Computed values

formula; space group; case; functional; remark; result; experiment
WSe2: monolayer WSe2 with 2 O and 1 H added, and 1 Se removed, structure fa8547; -; -; our DFT code (PBEsol); -; energy from the start -2.86 eV; -
CaAcI5; P2/m; -; r2SCAN+rVV10; -; magnetic moment 0.00 μB/atom; -
Lu2 Pt1; #164; -; r²SCAN; -; volume 27.6 Å³/atom; -
cubic VFeSb; -; -; r²SCAN; -; "largest atomic moment 1.81 μB; magnetisation 0.00 T; size of the spin polarisation at Fermi level 97 %"; -
Mo3O2S6; P321; -; DD-r2SCANH with spin-orbit coupling; -; excess of the least direct gap over the band gap by DD-r2SCANH 0.00 eV; -
Al1 Hg2 O6 Ta1; #148; -; HSE; -; calculated least direct gap 2.62 eV; -
F–Si–O–Si–H dimers at −1% strain; -; -; r2SCAN ΔSCF with a full core hole; -; "O 1s shift -0.69 eV; Si 2p shift of the left atom 1.83 eV"; -
As2 Eu1 Pb2; #164; -; GGA-PBE; -; magnetic moment 1.39 μB/atom; -
CuInSe2:Li ([Li] = 10^18 cm⁻³, growth temperature 600 °C, anion share 0.4, Cu share 0.8); -; -; VASP (PBEsol); -; "log10 of the holes per cm³ 20.20; acceptor level 0.0386 eV; log10 of the compensating charge per cm³ 18.13; supersaturation -0.659 eV"; -
H4 La1 Ni1; #63; (111) face, no spin; r²SCAN; -; surface energy 0.78 J/m2; -
Ba2BiNbO6; Fm-3m; -; HSE; -; calculated band gap 3.25 eV; Ba2BiNbO6 (double perovskite, R-3): band gap 2.8 eV (film, 300 K, UV-vis-NIR absorption)
Ca1 Cs3 H5; #123; -; r²SCAN; -; calculated least direct gap 2.98 eV; -
InSe, doped with 10^15.2 cm⁻³ Cd, grown at 300 °C with anion share 1; -; -; HSE06 defect energies in mass action; an upper limit; log10 of the compensating charge per cm³ 12; -
Ca1 Ge1 Rh1; #129; (001) face; r²SCAN; -; surface energy 0.51 J/m2; -
chalcopyrite silver gallium telluride; -; -; r2SCAN+rVV10; -; "density 5.96 g/cm³; energy above competing phases -25 meV/atom; cohesive energy 3.10 eV/atom"; density 6.05 g/cm³ (chalcopyrite, X-ray), cohesive energy 2.81 eV per atom (heat of atomization)
Nb4 Pt1 Sb2 Si1; #140; (110) face, another cut; r²SCAN; perhaps lowered by a distortion; surface energy 1.20 J/m2; -
Cs3 O4 Sb1; #11; -; r²SCAN; -; "density 4.78 g/cm³; energy above competing phases -168 meV/atom; cohesive energy 3.70 eV/atom"; -
cubic Laves phase ScIr2; -; -; GGA-PBE; -; magnetic moment 0.00 μB/atom; -
Be1 Ni3; #221; -; GGA-PBE; -; formation energy -0.16 eV/atom; -
Au2 Cs1 Ge2; #139; (001) face; GGA-PBE; perhaps lowered by a distortion; surface energy 0.22 J/m2; -
diplatinum silicide (Pt2Si); #62; (210) face; r²SCAN; -; work function 5.31 eV; Pt2Si (I4/mmm): work function 5.6 eV
O4 Te1 Th1; #60; -; r2SCAN+D4; -; density 8.47 g/cm³; -
Ca3 Pd13 Sb2; #65; -; r²SCAN; -; "density 8.66 g/cm³; energy above competing phases -2 meV/atom; states at Fermi level 0.47 per eV per atom"; -
C4 Cu1 Nd2 Ni1; #25; -; r²SCAN; -; formation energy -0.22 eV/atom; -
(Ga, Sn)-codoped Ge (N_Ga = 10^20.45 cm⁻³, N_Sn = 10^20.7 cm⁻³, T_growth = 900 °C); -; -; our DFT code (r2SCAN); -; "log10 of the holes per cm³ 20.45; log10 of the solubility per cm³ 20.95; supersaturation -0.214 eV"; -
Cd2 Ge1 Rh3; #65; (100) face; learned potential, on a structure that it relaxed and DFT didn't; -; "adsorption energy of CO by a learned potential, which relaxed the structure -1.58 eV; adsorption energy of CH3 by a learned potential, which relaxed the structure 1.00 eV; adsorption energy of CO less that of CH3 by a learned potential, which relaxed the structure -2.58 eV"; -
Gd1 Ni1; #63; -; r²SCAN; -; volume 20.4 Å³/atom; volume 20.66 Å³/atom (diffraction)
Au1 Ge1 Th1; #194; -; r2SCAN+rVV10; -; volume 22.7 Å³/atom; -
Re1 Si4 V1; #123; -; GGA-PBEsol; -; magnetic moment 0.00 μB/atom; -
LiZnInO3; Imm2; -; r²SCAN; -; "density 6.28 g/cm³; energy above competing phases 42 meV/atom; cohesive energy 4.13 eV/atom"; -
titanium dioxide (TiO2); #122; -; r2SCAN+rVV10; -; magnetic moment 0.00 μB/atom; -
MgPd2; Pnma; -; r²SCAN; -; magnetic moment 0.00 μB/atom; -